| Crystal | Symmetry | System | Functional | Theoretical energy gap [eV] | experimental value |
|---|---|---|---|---|---|
| hexagonal SrGa12O19 (strontium hexagallate) | P63mc, no. 186 | - | HSE06 | 3.98 | - |
| CdAs4 | P21/c | start: HSE06 | GW (G0W0 from HSE06) | 0.40 | - |
| tetragonal ordered AlSb0.5As0.5 | I-42d, no. 122 | - | HSEsol | 1.74 | - |
| orthorhombic KCuZnTiSe3S | Ama2, no. 40 | - | HSE06 | 2.49 | - |
| rhombohedral Sb2SeS2 | R-3m, no. 166 | - | G0W0 with spin-orbit coupling | 0.70 | Sb2SeS2 (alloy, Pnma): band gap = 1.42 eV (film, optical transmission) |
| cubic KBa3GeSe3 | I-43m, no. 217 | - | r²SCAN | 1.38 | - |
| orthorhombic FeCo2Si3 | P212121, no. 19 | - | r²SCAN | 0.00 | - |
| trigonal Ba3CoTa2O9 (barium cobalt tantalate) | P-3m1, no. 164 | - | r²SCAN | 1.20 | - |